Calculations on ordered AlSb0.25As0.75 (Pmm2) with PET-OMat-S (machine-learned potential) yield a Debye temperature from elastic constants of 352.1 K.
Calculations on an atomically thin sheet of HfSeO with HSE06@PBE yield a calculated direct band gap of 2.698 eV.
In experiments on MgZnO2 (alloy, P63mc), the band gap is 4.5 eV (film). Calculations on MgZnO2 (P3m1) (+1.5% biaxial strain in the (0001) plane) with r²SCAN yield a calculated direct band gap of 2.204 eV.
Experimentally, unstrained CoAl (Pm-3m) has a Debye temperature of 630 K (calorimetric, adiabatic low-temperature calorimetry). Calculations on CoAl (Pm-3m) (on the lattice of IrAl) with MACE-MPA-0 (machine-learned potential) yield a v_L (polycrystal) of 5.474 km/s, a v_t (polycrystal) of 3.505 km/s and a Debye temperature from elastic constants of 479.9 K.
Calculations on CdHg2Te3 (C2) (+0.75% uniaxial strain parallel to [100]) with PBEsol yield a volume per atom of 30.2 Å³ per atom.
With LDA, we obtain for NbWCo6 (P-6m2) (NSP calculation) a calculated energy gap of 0.00 eV.
Experiment gives ZnTe (F-43m) a band gap of 2.25 eV (cubic, 300 K). Calculations on zinc telluride with GW (G0W0 from PBE) yield a calculated direct band gap of 2.039 eV.
Calculations on TiBiFe2O6 (R3) (at 9 GPa) with PBE yield an a of 5.269 angstrom, a unit-cell edge length c of 13.88 angstrom, a volumetric mass density of 6.934 g/cm³, a mean nearest-neighbour distance of 1.980 angstrom, a d_min(Fe–first shell) of 1.951 angstrom and a longest Fe–neighbour distance in the first coordination sphere of 2.138 angstrom.
When unstrained Ca4Al6O13 (I-43m) is measured, the volume is 15.12 Å³/atom (diffraction). Calculations on sodalite-type tetracalcium trialuminate (ε_biax = -1% in the (001) plane) with rigid-ion Morse (force field) yield a volume per atom of 14.5 Å³ per atom.
With MS2, we obtain for NbZrO4 (Pmn21) (remark: doubtful: it includes the strain energy of another functional's geometry) a formation energy from the elements of -3.00 eV atom⁻¹.
With PBE0@PBE, we obtain for an atomically thin sheet of ordered AlSe0.5S0.5 (remark: doubtful) an EA of 3.43 eV.
Calculations on an atomically thin sheet of ordered In0.75Ga0.25Se0.75S0.25 (strained +0.75% along both in-plane axes) with LDA yield a calculated direct band gap of 1.320 eV.